{"formula": "Fe5CoRh2", "sg": "I4/mmm", "xc": "CHGNet 0.3.0 (machine-learned potential)", "average volume per atom [Å³/atom]": 13}
{"formula": "NaCdI3", "sg": "R-3", "case": "+2% biaxial strain in the (0001) plane", "xc": "PBEsol+D3(BJ)", "directional harmonic mean hole mass ⟨1/mh*⟩⁻¹ [m0]": 1.631}
{"formula": "Al2In2N5Sc", "sg": "I-4m2", "xc": "DFT-r2SCAN", "directional harmonic mean hole mass ⟨1/mh*⟩⁻¹ [m0]": 0.892}
{"formula": "AlIn5P5Sb", "sg": "Pmm2", "case": "uniaxially strained by +1% along [100]", "xc": "DFT-PBEsol", "remark": "doubtful: the gap is so narrow that the bands may be inverted", "effective mass of electrons [m0]": 0.04}
{"formula": "V2SSe3", "sg": "Pmm2", "xc": "SOGGA", "net magnetization [μ_B/atom]": 0.3}
{"formula": "As2CdK4", "sg": "R-3m", "xc": "BLYP+D3(BJ)", "effective mass of electrons [m0]": 0.25}
{"formula": "BeSe", "sg": "P63/mmc", "case": "at 2 GPa", "xc": "DFT-HSE06", "average volume per atom [Å³/atom]": 14}
{"formula": "Cd2LaNi", "sg": "Cmcm", "case": "uniaxially strained by -0.75% along [010]", "xc": "DFT-r2SCAN", "DOS near EF (about ±0.2 eV) [states/eV per atom]": 0.464, "strain energy [meV/atom]": 0.465, "longitudinal stress in uniaxial tension (+) or compression (−) [GPa]": -0.747}
{"formula": "IrNi2PtSc2", "sg": "C2/c", "case": "applied [001]–[010] shear of +2.25%", "xc": "PET-OMat-S (machine-learned potential)", "strain energy [meV/atom]": 1.829, "shear stress σs [GPa]": 1.678}
{"formula": "SrScS2", "sg": "R-3m", "xc": "DFT-r2SCAN", "density ρ [g cm⁻³]": 3.749, "average distance from each atom to its closest neighbor [Å]": 2.733, "unit-cell edge length a [Å]": 3.901, "lattice parameter c [Å]": 19.83, "average distance from the Sr site to its 6 nearest neighbors [Å]": 2.931}
{"formula": "Al4As4GaSb", "sg": "Imm2", "xc": "GFN1-xTB (tight binding)", "average volume per atom [Å³/atom]": 23}
{"formula": "Al2RuTi", "sg": "F-43m", "case": "+0.75% biaxial strain parallel to (111)", "xc": "GW (G0W0 from HSE06)", "calculated minimum direct band gap [eV]": 0.609}
{"formula": "Nb", "sg": "Im-3m", "case": "+5.4% shear strain between [110] and [001]", "xc": "DFT-PBEsol", "remark": "doubtful: the k-mesh, or the interpolation on it, may be too coarse", "strain energy [meV/atom]": 3.086, "shear stress σs [GPa]": 0.937}
{"formula": "HfPtSSe3", "sg": "Cm", "xc": "RPA@r2SCAN", "enthalpy of formation [eV per atom]": -1.0}
{"formula": "hexagonal C40 Si2Ti", "case": "+1% biaxial strain parallel to (10-10)", "xc": "DFT-PBEsol", "average volume per atom [Å³/atom]": 14, "lab value": "unstrained Si2Ti (Fddd): volume = 14.14 Å³/atom (diffraction)"}
{"formula": "Cd2HfTiO6", "sg": "R3", "case": "+3% uniaxial strain along [0001]", "xc": "DFT-HSE06", "calculated minimum direct band gap [eV]": 4.565, "strain energy [meV/atom]": 5.317, "longitudinal stress in uniaxial tension (+) or compression (−) [GPa]": 4.842}
{"formula": "Ba3CaO8Rh2", "sg": "P-3m1", "xc": "PBEsol+DMFT", "maximum long-time d-shell magnetic moment in the paramagnetic phase [μ_B]": 0.646, "largest instantaneous d-electron local moment [μ_B]": 1.376}
{"formula": "Ca2In3MnS8", "sg": "R-3m", "xc": "DFT-PBEsol", "enthalpy of formation [eV per atom]": -0.9}
{"formula": "F6Re", "sg": "R-3", "case": "at 2 GPa", "xc": "rVV10", "net magnetization [μ_B/atom]": 0.1}
{"formula": "Zr2Sn3Se10", "sg": "C2/m", "case": "+1.6% uniaxial strain along [010]", "xc": "DFT (LDA)", "DOS near EF (about ±0.4 eV) [states/eV per atom]": 0.170, "strain energy [meV/atom]": 1.928, "longitudinal stress in uniaxial tension (+) or compression (−) [GPa]": 1.538}
{"formula": "VAl2", "sg": "I4/mmm", "xc": "DFT-r2SCAN", "remark": "not the ground state", "average volume per atom [Å³/atom]": 15}
{"formula": "C8Si5Ti3", "sg": "P3m1", "xc": "r2SCAN+rVV10", "average volume per atom [Å³/atom]": 11}
{"formula": "C2La2Ni2SiSn", "sg": "P4mm", "xc": "DFT-r2SCAN", "c33 [GPa]": 186.6, "c44 [GPa]": 44.29, "Poisson's ratio νH in the Hill approximation": 0.312, "longitudinal wave speed cL in a polycrystal [km s⁻¹]": 5.196, "isotropic aggregate VS [km s⁻¹]": 2.716, "Debye characteristic temperature from elastic data [K]": 347.4}
{"formula": "ClNdS", "sg": "P4/nmm", "xc": "DFT-PBEsol", "density ρ [g cm⁻³]": 5.457, "average distance from each atom to its closest neighbor [Å]": 2.797, "unit-cell edge length a [Å]": 4.175, "lattice parameter c [Å]": 7.394, "average distance from the Cl site to its 12 nearest neighbors [Å]": 3.069}
{"formula": "CaGe2O7Ti", "sg": "C2", "xc": "r2SCANh", "calculated bandgap [eV]": 4.6}
{"formula": "NaNbS3", "sg": "Amm2", "xc": "DFT-HSE06", "calculated bandgap [eV]": 0.2}
{"formula": "Ag3BGa2O12Zn6", "sg": "I222", "case": "(010) plane strained biaxially by +2.25%, remaining dimensions unchanged", "xc": "SOGGA11", "strain energy [meV/atom]": 8.074, "average of the two in-plane principal stresses (tension taken as positive) [GPa]": 5.200}
{"formula": "N2Sc4Te3", "sg": "Pnma", "case": "uniaxially strained by -1.5% along [100]", "xc": "PET-MAD-S 1.6 (machine-learned potential)", "average volume per atom [Å³/atom]": 23}
{"formula": "Ag4Cd2SnGeS8", "sg": "Pm", "case": "at 4.5 GPa", "xc": "DFT-PBEsol", "directional harmonic mean hole mass ⟨1/mh*⟩⁻¹ [m0]": 0.277}
{"formula": "CoPtNi2Si4", "sg": "Pm", "case": "+2% uniaxial strain along [100]", "xc": "GFN1-xTB (tight binding)", "remark": "doubtful: it relaxed to a cell whose proportions differ from the given one's by over 8%", "average volume per atom [Å³/atom]": 14}
{"formula": "Mo3CoNi2Si3", "sg": "P3m1", "xc": "DFT-r2SCAN", "remark": "doubtful", "DOS near EF (about ±0.2 eV) [states/eV per atom]": 0.619}
{"formula": "C15 PuNi2", "sg": "Fd-3m", "xc": "DFT-HSE06", "remark": "doubtful", "average volume per atom [Å³/atom]": 15, "lab value": "volume = 15.29 Å³/atom (diffraction)"}